First-principles data

With DFT (r2SCAN), we obtain for GeSb (P63/mmc) (remark: doubtful: it includes the strain energy of another functional's geometry) a ΔE relative to the B1 phase of 42.97 meV atom⁻¹.

With DFT-PBE, we obtain for monoclinic CuGaW2O8 (P2, No. 3) (-2% uniaxial strain along [100]) a longest O bond length in the first coordination shell of 2.236 Å and an average transverse strain of 0.602 %.

Calculations on YAlN2 (P3m1) (on the lattice of YScN2) with DFT-PBEsol yield a calculated bandgap of 0.61 eV.

Calculations on trigonal LiVW2O9 (P-3m1, No. 164) with PBE+U yield a maximum atom-resolved spin moment of 0.000 μB.

Calculations on PrMn4In8 (I4/mmm) with DFT-PBE yield an a-axis length of 9.792 Å and a unit-cell parameter c of 5.737 Å.

Calculations on monoclinic K5SnAs3 (P21/c, No. 14) (-0.5% biaxial strain in the (001) plane) with DFT-PBEsol yield a directionally averaged hole effective mass (harmonic mean) of 0.365 m₀.

Calculations on Pb2FeTaO6 (P4/mmm) (+5.4% shear strain between [110] and [001]) with hybrid DFT (HSE06) (remark: not the ground state) yield a net magnetic moment μ of 0.50 μB/atom.

With DFT (LDA), we obtain for trigonal CoZnO2 (P3m1, No. 156) (remark: doubtful) an electronic DOS in a window of about ±0.4 eV centered on the Fermi energy of 0.642 states/eV per atom and a spin polarisation in the vicinity of the Fermi level of -54.88 %.

Calculations on rhombohedral Li2NbSbO6 (R3, No. 146) with DFT-PBE yield an a-axis length of 5.185 Å, a unit-cell parameter c of 13.81 Å, a mass density of 5.027 g/cm^3 and an average nearest-neighbour interatomic distance of 1.977 Å.

Calculations on orthorhombic NbVSi2 (Cmmm, No. 65) with rVV10 (remark: doubtful: it includes the strain energy of another functional's geometry) yield an E_form of -0.19 eV atom⁻¹.

Calculations on rhombohedral Co8InO13 (R-3, No. 148) with DFT (r2SCAN) yield a net magnetic moment μ of 0.95 μB/atom.

Calculations on trigonal Ge2SbAlTe5 (P3m1, No. 156) (at 3 GPa) with vdW-DF-C09 yield a calculated bandgap of 0.00 eV.

Calculations on monoclinic Ge6TeSe5 (Cm, No. 8) (-1.2% uniaxial strain along [001]) with mBJ yield a calculated minimum vertical band gap of 0.391 eV.

Calculations on hexagonal Zr2Al3C4 (P63/mmc, No. 194) (-2% biaxial strain in the (11-20) plane) with DFT-PBE yield an a-axis length of 3.317 Å, a unit-cell parameter c of 21.84 Å, a mass density of 4.894 g/cm^3, an average nearest-neighbour interatomic distance of 2.086 Å, a shortest bond length from Zr to its first coordination sphere of 2.303 Å and a longest Zr bond length in the first coordination shell of 2.480 Å. Experimentally, Zr2Al3C4 (P63/mmc) has a = 3.34 Å (film, in-plane X-ray diffraction). Experimentally, unstrained Zr2Al3C4 (P63mc) has a density of 4.73 g/cm³ (ceramic).

Calculations on rock salt yttrium mononitride (Fm-3m, No. 225) with DFT-PBE yield a calculated bandgap of 0.21 eV. Measurements on it find a band gap of 1.5 eV.

Calculations on a two-dimensional structure of MgP2ZrS6 with DFT (LDA) (remark: doubtful: the cells may be in different spin or electronic states, so their differences needn't come from the stated change) yield a workfunction of 4.54 eV.

Calculations on monoclinic SnSi3CGe3 (Pm, No. 6) (+3% biaxial strain in the (001) plane) with DFT (r2SCAN) yield a longest Sn bond length in the first coordination shell of 2.263 Å and an ε_zz (z normal to the (001) plane) of -1.246 %.

Calculations on monoclinic ordered AlP0.75As0.25 (Cm, No. 8) with GFN1-xTB (tight binding) yield a shear modulus (VRH average) of 35.84 GPa and an aggregate Young's modulus Y (VRH) of 91.76 GPa.

With DFT-PBEsol, we obtain for CsCl-type cobalt monosilicide a mass density of 6.957 g/cm^3, an average nearest-neighbour interatomic distance of 2.381 Å, an a-axis length of 2.749 Å and a ⟨d⟩ from the Co site to its 8 NNs of 2.381 Å. Measurements on CoSi (cubic, P213) find a density of 6.65 g/cm³.

With WC, we obtain for orthorhombic Ba2OI2 (Cmmm, No. 65) (-1% uniaxial strain along [010]) an E_strain of 0.283 meV atom⁻¹ and a stress along the uniaxial loading direction (positive for tension) of -0.273 GPa.

With PET-OMAD-S+D3(BJ) (machine-learned potential), we obtain for monoclinic ordered Hf0.5Zr0.5Cl4 (P2, No. 3) (+1% biaxial strain in the (001) plane) an E_strain of 0.597 meV atom⁻¹ and an average of the two in-plane principal stresses (tension taken as positive) of 0.358 GPa.

With DFT (LDA), we obtain for trigonal lanthanum yttrium sulfide (LaYS3) (P3m1, No. 156) (+3.6% uniaxial strain along [0001], other dimensions held) a calculated bandgap of 1.98 eV. When unstrained LaYS3 (P21/m) is measured, the band gap is 2.0 eV (at an unstated temperature).

Calculations on Ni2AgSn (F-43m) with MACE-MPA-0 (machine-learned potential) yield a cell volume per atom of 15.1 Å^3/atom.

Calculations on Zn4S3Se (Pm) with DFT (r2SCAN) yield a static dielectric constant ε_0 of 8.7.

Calculations on InGaNAs (R3m) with DFT-PBEsol (remark: without LO-TO splitting) yield a highest Γ-point phonon frequency of 544 cm^-1.

With DFT-PBE, we obtain for rhombohedral indium gallium zinc oxide (InGaZnO4) (R3m, No. 160) an a-axis length of 3.361 Å, a unit-cell parameter c of 26.15 Å, a mass density of 6.114 g/cm^3, an average nearest-neighbour interatomic distance of 2.012 Å, a shortest bond length from In to its first coordination sphere of 2.218 Å and a longest In bond length in the first coordination shell of 2.222 Å. Experimentally, InGaZnO4 (amorphous) has a density of 5.9 g/cm³ (film, X-ray reflectivity).

Calculations on monoclinic Ba3Al2HfO8 (Cm, No. 8) with DFT-PBEsol yield a cell volume per atom of 13.2 Å^3/atom.

Calculations on trigonal diantimony trioxide (Sb2O3) (P-3m1, No. 164) with PET-MAD-S 1.6 (machine-learned potential) yield a cell volume per atom of 14.1 Å^3/atom. Experimentally, Sb2O3 (Fd-3m) has a volume of 17.34 Å³/atom (diffraction).

With PBE+D3(BJ), we obtain for monoclinic SrZrC2I2 (Cm, No. 8) (+0.8% biaxial strain in the (001) plane) an a-axis length of 7.299 Å, a b of 3.888 Å, a unit-cell parameter c of 10.38 Å, a mass density of 5.159 g/cm^3, an average nearest-neighbour interatomic distance of 2.277 Å and a shortest bond length from Zr to its first coordination sphere of 2.194 Å.

With MACE-MPA-0 (machine-learned potential), we obtain for triclinic HfV3Se8 (P1, No. 1) a compression modulus of 51 GPa.

With DFT (r2SCAN), we obtain for 3R-MoSe2 (R3m) (+2% biaxial strain in the (0001) plane, other dimensions held) a calculated bandgap of 0.82 eV. Measurements on MoSe2 (3-layer polytype, R3m) find an optical gap of 1.51 eV (nanostructure, 2 layers, photoluminescence).

With HSE06@PBE, we obtain for rhombohedral ordered Sn0.25Si0.75O2 (R3m, No. 160) (on the lattice of GeSi3O8) a calculated minimum vertical band gap of 5.782 eV.